Task: estimate the PBE result for Ru7Pt intermetallic (space group Im-3m) (remark: doubtful: it includes the strain energy of another functional's geometry).
Answer: ΔH_f 0.60 eV atom⁻¹

Q: What does LDA give for γ-Ge3N4?
A: The conduction-band effective mass is 0.19 m_0.

Q: What does r2SCAN give for Ni2Sn (space group P63/mmc) (at 10 GPa)?
A: The mean density of states in a window of roughly ±0.2 eV centred on E_F is 0.556 states/eV per atom.

Q: What does HSE06@PBE give for hafnium zirconium oxide (HfZrO4) (space group Pc) ([010] axis strained uniaxially by -1%)?
A: The computed bandgap is 5.92 eV.

Q: What does PBE give for tantalum molybdenum oxide (Ta3MoO6) (space group R3) (+1% strain along [0001], no Poisson relaxation)?
A: The computed bandgap is 0.00 eV.

Q: What does MACE-MPA-0 (machine-learned potential) give for ScGa2AlO6 (space group R3) (+3% biaxial strain in the (0001) plane, other dimensions held)?
A: The strain energy E_s is 26.30 meV/atom and the mean in-plane stress (negative in compression) is 13.00 GPa.

Task: estimate the SevenNet-l3i5 (machine-learned potential) result for iron cobalt nickel boride (Fe2CoNi3B6) (space group Amm2) (biaxial ε_∥ = -2.25%, (010) plane).
Answer: strain energy E_s 9.483 meV/atom and mean in-plane stress (negative in compression) -8.767 GPa

Q: What does r2SCAN give for Cs2PbSiO4 (space group P-3m1)?
A: The mean density of states in a window of roughly ±0.2 eV centred on E_F is 0.499 states/eV per atom.

Task: estimate the r2SCAN result for Te (space group Pmma) (remark: doubtful).
Answer: mean Fermi velocity ⟨v_F⟩ 11.56 10⁵ m/s

Q: What does rigid-ion Morse (force field) give for Zr3GeO8 (space group Cmmm)?
A: The cell volume per atom is 11.9 Å3/atom.
Experimentally, Zr3GeO8 (I-42m) has a volume of 10.91 Å³/atom (diffraction).

Task: estimate the PBE result for 3C-Ag.
Answer: total density of states (TDOS) at E_F 0.278 states/eV per atom, mean Fermi velocity ⟨v_F⟩ 13.95 10⁵ m/s, G_VRH 27.77 GPa, Young's modulus (Voigt–Reuss–Hill average) 75.72 GPa, elastic constant C44 41.99 GPa and shear sound speed (polycrystalline) 1.664 km/s
Measurements on it find a shear modulus of 28 GPa (fcc), a Young's modulus of 83 GPa (fcc), a C44 of 45.5 GPa (fcc, single crystal) and a transverse speed of sound of 1.61 km/s (polycrystal, 295 K).

Q: What does PBEsol give for cubic Rb2TeI6?
A: The cell volume per atom is 42.3 Å3/atom.